Fe7Co4Ni3 (P4/mmm) | DFT-PBE | lattice constant a: 2.697 angstrom | c-axis lattice parameter: 22.16 angstrom | calculated density: 8.269 g cm⁻³ | nearest-neighbor distance averaged over all atoms: 2.470 angstrom | shortest Co–X distance (X in the first shell): 2.433 angstrom | maximum distance from Co to its first-shell neighbors: 3.073 angstrom
GeSc2Se4 (I-4m2) | DFT-PBE | formation enthalpy: -1.20 eV atom⁻¹
RuNiCu2Al4 (Pmmm) | PET-OMat-S (machine-learned potential) | bulk modulus B_0: 148 GPa
ordered Mg0.25Cd0.5Zn0.25Te (Pm) | GLLB-SC | calculated E_gap: 1.80 eV
IrCo2 (P-3m1), under uniaxial strain of -1.2% in the [0001] direction | DFT-PBEsol (remark: not the ground state) | total magnetic moment per atom: 1.09 μ_B/atom
TiW (Cmmm), -1% biaxial strain parallel to (001) | r2SCAN+rVV10 | density of electronic states g(E) within roughly 0.2 eV on either side of the Fermi level: 1.289 states/eV per atom | average band velocity magnitude at E_F: 4.282 10⁵ m/s
ordered Sr0.5Ca0.5AlO3 (P4/mmm), at 9 GPa | DFT-PBEsol | density of electronic states g(E) within roughly 0.2 eV on either side of the Fermi level: 0.634 states/eV per atom
ZrSiS (P4/nmm), at 6 GPa | CHGNet 0.3.0 (machine-learned potential) (remark: without LO-TO splitting) | ω_max(Γ): 375 1/cm; vs experiment: ZrSiS (tetragonal PbFCl-type, P4/nmm) at ambient pressure: highest zone-centre phonon = 347 cm⁻¹ (single crystal, 300 K, Raman spectroscopy)